Computed values

- ScSbV2O8 [P2, #3]: GGA-PBEsol (remark: without LO-TO splitting) highest phonon wavenumber at q = 0 (without LO–TO splitting) 923 1/cm
- TiVSi [P4/nmm, #129], +1% axial strain in the [100] direction: GGA-PBEsol (remark: without LO-TO splitting) highest phonon wavenumber at q = 0 (without LO–TO splitting) 414 1/cm
- ordered SnS0.25Se0.5Te0.25 [Cmmm, #65]: PET-OMat-S (machine-learned potential) (remark: without LO-TO splitting) highest phonon wavenumber at q = 0 (without LO–TO splitting) 149 1/cm
- NiAgAl4 [P4/mmm]: MACE-MPA-0 (machine-learned potential) (remark: without LO-TO splitting) highest phonon wavenumber at q = 0 (without LO–TO splitting) 311 1/cm
- ordered Mg0.2Zn0.8Se0.4Te0.6 [R3m, #160], under uniaxial strain of +2% in the [1-100] direction, other dimensions fixed: GGA-PBEsol (remark: without LO-TO splitting) highest phonon wavenumber at q = 0 (without LO–TO splitting) 293 1/cm
- Pt7Ni2 [P-31m, #162], under an applied pressure of 7.5 GPa: MEAM (force field) (remark: without LO-TO splitting) highest phonon wavenumber at q = 0 (without LO–TO splitting) 217 1/cm
- TiN [P63/mmc]: r²SCAN (remark: without LO-TO splitting) highest phonon wavenumber at q = 0 (without LO–TO splitting) 639 1/cm
- AgReO4 [I-4]: MACE-MPA-0 (machine-learned potential) (remark: without LO-TO splitting) highest phonon wavenumber at q = 0 (without LO–TO splitting) 916 1/cm [lab value: AgReO4 (I41/a): highest zone-centre phonon = 943 cm⁻¹ (powder, Raman)]
- Ag2Te2Se [C2/m], +3.6% shear strain between [100] and [010]: HSE (remark: without LO-TO splitting) highest phonon wavenumber at q = 0 (without LO–TO splitting) 200 1/cm
- BeZn4S5 [I-4m2, #119], (001)-plane biaxial strain: -1.2%: HISS (remark: without LO-TO splitting) highest phonon wavenumber at q = 0 (without LO–TO splitting) 595 1/cm
- TiPt2Cu [I4/mmm, #139]: HSE (remark: without LO-TO splitting) highest phonon wavenumber at q = 0 (without LO–TO splitting) 243 1/cm
- Pt3Ag [Cmmm, #65]: PET-OMat-S (machine-learned potential) (remark: without LO-TO splitting) highest phonon wavenumber at q = 0 (without LO–TO splitting) 201 1/cm
- Ca2RuZn3 [R-3m]: GGA-PBEsol (remark: without LO-TO splitting) highest phonon wavenumber at q = 0 (without LO–TO splitting) 220 1/cm
- Ti3In [I4/mmm, #139]: GGA-PBEsol (remark: without LO-TO splitting) highest phonon wavenumber at q = 0 (without LO–TO splitting) 264 1/cm
- AlZn3 [R-3m], +1.5% biaxial strain in the (0001) plane: PET-OMat-S (machine-learned potential) (remark: without LO-TO splitting) highest phonon wavenumber at q = 0 (without LO–TO splitting) 259 1/cm
- MgSiO3 [C2/m]: PET-OMAD-S (machine-learned potential) (remark: without LO-TO splitting) highest phonon wavenumber at q = 0 (without LO–TO splitting) 1022 1/cm [lab value: MgSiO3 (R-3): highest zone-centre phonon = 802 cm⁻¹ (powder, 293 K, Raman spectroscopy)]
- Zr4InO2S [P-6m2, #187]: SevenNet-0 (machine-learned potential) (remark: without LO-TO splitting) highest phonon wavenumber at q = 0 (without LO–TO splitting) 409 1/cm
- Pd3B2 [R-3c]: PET-OMAD-S (machine-learned potential) (remark: without LO-TO splitting) highest phonon wavenumber at q = 0 (without LO–TO splitting) 587 1/cm
- PtPdSi [F-43m]: GGA-PBEsol (remark: without LO-TO splitting) highest phonon wavenumber at q = 0 (without LO–TO splitting) 331 1/cm
- Zr2VMo2 [R-3m]: GGA-PBEsol (remark: without LO-TO splitting) highest phonon wavenumber at q = 0 (without LO–TO splitting) 234 1/cm
- L10 TaIr: PBEsol+SOC (remark: without LO-TO splitting) highest phonon wavenumber at q = 0 (without LO–TO splitting) 178 1/cm
- GaSnO3 [P-31m]: r²SCAN (remark: without LO-TO splitting) highest phonon wavenumber at q = 0 (without LO–TO splitting) 684 1/cm
- In4LaCd [P4/mmm, #123]: GGA-PBEsol (remark: without LO-TO splitting) highest phonon wavenumber at q = 0 (without LO–TO splitting) 126 1/cm
- Cd3Pt4Cu [I4/mmm]: PET-OMAD-S (machine-learned potential) (remark: without LO-TO splitting) highest phonon wavenumber at q = 0 (without LO–TO splitting) 198 1/cm
- NbMo2Se2Te4 [P3m1, #156]: r2SCAN+rVV10 (remark: without LO-TO splitting) highest phonon wavenumber at q = 0 (without LO–TO splitting) 293 1/cm
- ordered Cs0.25Rb0.5K0.25H [P4/mmm, #123], (001)-plane biaxial strain: -3%: PET-OMat-S (machine-learned potential) (remark: without LO-TO splitting) highest phonon wavenumber at q = 0 (without LO–TO splitting) 680 1/cm
- K2NaIrH6 [Fm-3m], -0.8% biaxial strain in the (110) plane: GGA-PBEsol (remark: without LO-TO splitting) highest phonon wavenumber at q = 0 (without LO–TO splitting) 2044 1/cm
- MgAl2GeN4 [I-42m, #121]: GGA-PBEsol (remark: without LO-TO splitting) highest phonon wavenumber at q = 0 (without LO–TO splitting) 716 1/cm
- Hf2NbCN2 [Imm2, #44]: SevenNet-l3i5 (machine-learned potential) (remark: without LO-TO splitting) highest phonon wavenumber at q = 0 (without LO–TO splitting) 646 1/cm
- LiSr2CuO4 [P4/mmm]: SG4 (remark: without LO-TO splitting) highest phonon wavenumber at q = 0 (without LO–TO splitting) 580 1/cm
- 1T-HfS2 [P-3m1, #164], under an applied pressure of 4 GPa: r2SCAN+D3(BJ) (remark: without LO-TO splitting) highest phonon wavenumber at q = 0 (without LO–TO splitting) 358 1/cm [lab value: HfS2 (1T, P-3m1) at ambient pressure: highest zone-centre phonon = 340.2 cm⁻¹ (300 K, Raman scattering)]
- Y6WO12 [R-3, #148], under uniaxial strain of +2.4% in the [0001] direction, other dimensions fixed: HSE (remark: without LO-TO splitting) highest phonon wavenumber at q = 0 (without LO–TO splitting) 795 1/cm